Simulation summary

Calculations on Hf$_2$ZrGa$_3$Al$_6$ (No. 69) (at 2 GPa) with rMS-RPBEl yield a volume per atom of 17.1 Å³ per atom.
With r2SCAN+D3(BJ), we obtain for K3Cd2Cl7 (I4/mmm) a formation energy from the elements of -1.85 eV per atom.
With DFT (LDA), we obtain for SrYCuS3 (Cmcm) a wavenumber of the lowest-lying optical phonon at the Brillouin zone centre (negative if imaginary) of 61.13 cm^-1.
Calculations on TiMoSi (No. 129) with DFT-PBEsol yield a formation energy from the elements of -0.55 eV per atom.
Calculations on AgZnCl3 (Cmc21) with r2SCAN+D3(BJ) (remark: doubtful) yield a hole conductivity effective mass (directional harmonic mean) of 2.716 m_0.
Calculations on Cs$_2$MnCl$_4$Br$_2$ (No. 139) with MN15-L yield a calculated E$_{gap}$ of 0.59 eV.
With DFT-r2SCAN, we obtain for GaAl$_4$N$_3$As$_2$ (No. 160) a wavenumber of the lowest-lying optical phonon at the Brillouin zone centre (negative if imaginary) of 29.25 cm^-1.
Calculations on HfTa$_2$C$_3$ (No. 71) with MS2 (remark: doubtful: it includes the strain energy of another functional's geometry) yield a formation energy from the elements of -0.74 eV per atom.
Calculations on Ta$_2$MoCu$_6$Al$_3$ (No. 65) with HSEsol+SOC yield a calculated E$_{gap}$ of 0.00 eV.
Calculations on Na$_3$Nb$_2$BiO$_9$ (No. 164) with vdW-DF3-opt1 (remark: doubtful) yield a hole conductivity effective mass (directional harmonic mean) of 1.547 m_0.
Calculations on LaSH (No. 194) with MVS yield a conduction-band effective mass of 0.42 m_0.
Calculations on platinum manganese (MnPt) (No. 123) with DFT-HSE06 yield a calculated E$_{gap}$ of 0.00 eV. Experiment gives MnPt (P4/mmm) a band gap of 0 eV (metallic, no gap).
With DFT-r2SCAN, we obtain for Hf2CuNi3Al2 (P-4m2) a formation energy from the elements of -0.57 eV per atom.
Calculations on Zn$_3$Hg$_3$SeTe$_5$ (No. 25) with PET-OMat-S+D3(BJ) (machine-learned potential) yield a bulk modulus K of 45 GPa.
Calculations on ZnPb$_2$I$_6$ (No. 12) with rVV10 (remark: without LO-TO splitting) yield a highest optical phonon frequency at Γ of 142 cm^-1.
With PBEsol+D3(BJ), we obtain for CsLiS (No. 187) an isotropic shear modulus μ (Hill approximation) of 18.63 GPa, a Hill-averaged Young's modulus of 46.41 GPa, a second-order elastic constant C$_{11}$ of 56.31 GPa, a second-order elastic constant C$_{12}$ of 20.79 GPa and a second-order elastic constant C$_{13}$ of 14.78 GPa.
Calculations on BSi2As (I-42d) (+1% biaxial strain in the (100) plane, other dimensions held) with DFT (LDA) (remark: without LO-TO splitting) yield a highest optical phonon frequency at Γ of 735 cm^-1.
Calculations on MnAlSi (No. 62) with DFT-PBEsol (remark: doubtful) yield a conduction-band effective mass of 1.25 m_0.
Calculations on V$_3$IrRh$_2$ (No. 12) with DFT-PBEsol yield a formation energy from the elements of -0.42 eV per atom.
With PET-MAD-S 1.6 (machine-learned potential), we obtain for Ag$_2$CdSnBr$_6$ (No. 146) a formation energy from the elements of -0.82 eV per atom.
With DFT-HSE06, we obtain for strontium peroxide (SrO$_2$) (No. 15) a formation energy from the elements of -1.93 eV per atom. Measurements on SrO2 (I4/mmm) find a formation enthalpy of -633.4 kJ/mol (298 K).
With HISS, we obtain for BaPb$_2$ (No. 62) (remark: doubtful: the gap is so narrow that the bands may be crossed or inverted) a calculated E$_{gap}$ of 0.14 eV.
Calculations on LaRh$_2$Si$_2$N (No. 139) with MACE-MPA-0 (machine-learned potential) yield a formation energy from the elements of -1.18 eV per atom.
With DFT (LDA), we obtain for Mg$_6$HgSe$_3$Te$_4$ (No. 160) a formation energy from the elements of -0.84 eV per atom.